1. Ca2MgAg3 (P-3m1), (10-10) surface plane, 8.7 Å film: vdW-DF2 (remark: doubtful: it includes the strain energy of another functional's geometry) E_surf 0.74 J/m²
2. Rb2HgSnTe4 (I-42m), cesium-on-rubidium substitution, 1 in 8: BLYP (remark: doubtful: it includes the strain energy of another functional's geometry) substitution energy -0.09 eV
3. BiAl3O6 (C2): DFT-LDA (remark: doubtful: it includes the strain energy of another functional's geometry) ΔHf -2.72 eV atom⁻¹
4. Sr4SbBr5 (C2/m): r²SCAN+SOC (remark: doubtful: it includes the strain energy of another functional's geometry) ΔHf -2.23 eV atom⁻¹
5. Ca2Pd2Ga (C2/c), (100) surface plane, 4.8 Å film: r²SCAN (remark: doubtful) near-Fermi-level density of states (DOS, window half-width ≈ 0.2 eV) 0.555 states/eV per atom
6. MnAuAg (I4mm), (110) surface plane, 11.8 Å film: HSE (remark: doubtful: it includes the strain energy of another functional's geometry) E_surf 0.92 J/m²
7. Cs2PdH4 (P42/mnm): GGA-PBEsol computed band gap Eg 2.98 eV
8. rock-salt CdS (Fm-3m), Pd substituting for Cd, 1 in 27: BLYP (remark: doubtful: it includes the strain energy of another functional's geometry) substitution energy 0.75 eV
9. YCuSTe (P2_1/c), (010) surface plane, 3.7 Å film: r²SCAN E_surf 0.62 J/m²
10. AuAg (Imma), (001) surface plane, 14.2 Å film: MS-B86bl (remark: doubtful: it includes the strain energy of another functional's geometry) E_surf 0.98 J/m²
11. Ca2CuN2 (I4/mmm): r²SCAN near-Fermi-level density of states (DOS, window half-width ≈ 0.4 eV) 0.605 states/eV per atom
12. Hf4SeS (P-6m2): MS-PBEl near-Fermi-level density of states (DOS, window half-width ≈ 0.4 eV) 0.453 states/eV per atom
13. ScAl2Si2 (P-3m1), manganese-on-scandium substitution, 7.14% Mn: GGA-PBEsol spin polarization near the Fermi level -4.45 %, net spin magnetisation per cell 3.995 μB, maximum spin magnetic moment on a single atom 3.748 μB
14. Fe6CoGe (R-3m): r²SCAN a 4.052 Å, c-axis lattice parameter 19.95 Å
15. InGaP2 (Cm): HSE computed band gap Eg 1.76 eV [measured: InGaP2 (alloy, F-43m): band gap = 1.9 eV (295 K)]
16. BaRhTeO6, (11-20) surface slab, about 8 Å thick (on the ordered crystal's own axes), with Se for the outermost O: r²SCAN (remark: doubtful: the cell isn't fully relaxed) total magnetic moment per atom 0.11 μB/atom
17. Mn5ZnGa4 (P4/mmm), (101) surface, 7.9 Å film: GGA-PBEsol E_surf 1.98 J/m²
18. Ca2NiSn2 (C2/m), neutral Ni-on-Sn antisite (9-fold site), 30-atom cell: optB86b-vdW near-Fermi-level density of states (DOS, window half-width ≈ 0.4 eV) 0.586 states/eV per atom
19. BeHg3S4 (P-43m): WC (remark: doubtful: it includes the strain energy of another functional's geometry) ΔHf -0.39 eV atom⁻¹
20. NbVO5 (C2/m), tin-on-niobium substitution, 1 in 6: r²SCAN+D3(BJ) net spin magnetisation per cell 1 μB, maximum spin magnetic moment on a single atom 0.588 μB
21. Cu2In2SiGeSe8 (C2): SOGGA11-X (remark: doubtful: it includes the strain energy of another functional's geometry) excess enthalpy over a mechanical mixture of I-4 CuInSiSe4 and I-4 CuInGeSe4 0.370 meV atom⁻¹
22. Y3ScIn4 (P4/mmm): r²SCAN near-Fermi-level density of states (DOS, window half-width ≈ 0.2 eV) 0.510 states/eV per atom
23. NaTaN2 (I-42d), (110) surface plane, 3.8 Å film: DFT-LDA conduction band minimum below the vacuum level 3.43 eV
24. TiTa2Ge6 (C222), (001) surface plane, 20.2 Å film: r²SCAN near-Fermi-level density of states (DOS, window half-width ≈ 0.2 eV) 0.532 states/eV per atom